Calculated properties

VHI [P63/mmc] by MS2 → density of states within about 0.2 eV of the Fermi energy 0.683 states/eV per atom, spin polarization near the Fermi level 100 %, largest single-site spin moment (m_max) 2.586 Bohr magnetons
Sn5SSe4 [R-3m], +0.5% biaxial strain in the (0001) plane by PET-OMAD-S (machine-learned potential) → cell volume per atom 25.8 Å³/atom
WS2, 2D slab, uniaxially strained by +3% along a shortest lattice vector by LDA → density of states within about 0.2 eV of the Fermi energy 0.313 states/eV per atom
In3GaTe2Se2 [F222], -2% uniaxial strain along [001] by PBEsol → energy relative to the unstrained structure 1.836 meV per atom, stress along the uniaxial loading direction (positive for tension) -0.953 GPa
GaAl2P2Sb [Imm2], on the lattice of GaAl2P2As by PBEsol → bulk modulus B0 102 GPa
MoTiSe2S2 [P-6m2], (0001) biaxial strain, ε = -3% by GFN1-xTB (tight binding) (remark: doubtful: it relaxed to a cell whose proportions differ from the given one's by over 8%) → cell volume per atom 17.7 Å³/atom
Ge5Si3 [P3m1], under 4 GPa by r2SCAN → calculated minimum vertical band gap 0.675 eV
Cd2Ti [P63/mmc] by PBE → spin polarization near the Fermi level -3.88 %
PbSi3CGe3 [R3m], under 6 GPa by SCAN → density of states within about 0.2 eV of the Fermi energy 0.136 states/eV per atom
Zn4GeSiO8 [I-4] by r2SCAN → formation energy from the elements -2.02 eV per atom
KI [P63/mmc], at 3 GPa by PBE → lowest optical phonon frequency at Γ (imaginary shown as negative) 63.10 cm^-1, mean clamped-ion dielectric constant 3.093; vs lab value: KI (NaCl structure, Fm-3m) at ambient pressure: electronic permittivity 2.69 (square of refractive index)
Sn2Si3C5 [P3m1] by PET-OMat-S (machine-learned potential) → formation energy from the elements 0.32 eV per atom
TaSe2, 2D slab by AM05 → density of states within about 0.2 eV of the Fermi energy 0.810 states/eV per atom
Ge8SSe3Te4 [C2/m] by optB88-vdW → cell volume per atom 25.7 Å³/atom
HfS2 [P-3m1], constrained to the HfSe2 lattice by HSE06 → calculated minimum vertical band gap 2.852 eV
TaLuO4 [P2/c], (001) biaxial strain, ε = -1.5% by PBE (remark: doubtful) → energy relative to the unstrained structure 4.839 meV per atom
InCrO3 [Pna21], +2.4% biaxial strain in the (100) plane, other dimensions held by PW91 → electron effective mass 0.34 m_e
Hg2PCl [P3m1], constrained to the Cd2PCl lattice by PBEsol → density of states within about 0.2 eV of the Fermi energy 0.152 states/eV per atom
CrWNb2N4 [Amm2], (001) plane strained biaxially by +2%, remaining dimensions unchanged by PBE → magnetic moment 0.22 μB per atom
PdRb2C2 [P-3m1], (0001) biaxial strain, ε = -0.75% by PBE → a-axis lattice constant 5.415 Å, lattice parameter c 5.300 Å, density 3.719 g/cm^3, mean distance to the closest neighbouring atom 2.181 Å, shortest center-to-vertex distance in the C coordination polyhedron 1.273 Å, maximum distance from C to its first-shell neighbors 1.273 Å; vs lab value: unstrained PdRb2C2 (P-3m1): a = 5.358, c = 5.289 Å (diffraction)
vacancy-ordered double perovskite Rb2WCl6 [Fm-3m], -1% biaxial strain in the (111) plane by PBEsol → cell volume per atom 25.9 Å³/atom; vs lab value: unstrained Rb2WCl6 (Fm-3m): volume 27.42 Å³/atom (293 K, diffraction)
BaSrHf2O6 [Fm-3m] by PBEsol → density 7.960 g/cm^3, mean distance to the closest neighbouring atom 2.239 Å, a-axis lattice constant 8.270 Å, average distance from the Hf site to its 6 nearest neighbors 2.068 Å
Ru [Fm-3m] by GFN1-xTB (tight binding) → isotropic shear modulus μ (Hill approximation) 152.3 GPa, Hill-averaged Young's modulus 370.0 GPa, elastic constant C11 349.0 GPa, elastic constant C12 149.4 GPa, elastic constant C44 202.3 GPa, ν_VRH 0.214; vs lab value: Ru (P63/mmc): Young's modulus 422 GPa (annealed); Ru (hcp, P63/mmc): shear modulus 173 GPa (298 K, annealed), Poisson's ratio 0.25
In7N2P3As2 [Imm2] by PBEsol → density 5.576 g/cm^3, mean distance to the closest neighbouring atom 2.420 Å, a-axis lattice constant 4.029 Å, cell length b 4.032 Å, lattice parameter c 39.40 Å, mean distance between the In site and its first-shell neighbors 2.426 Å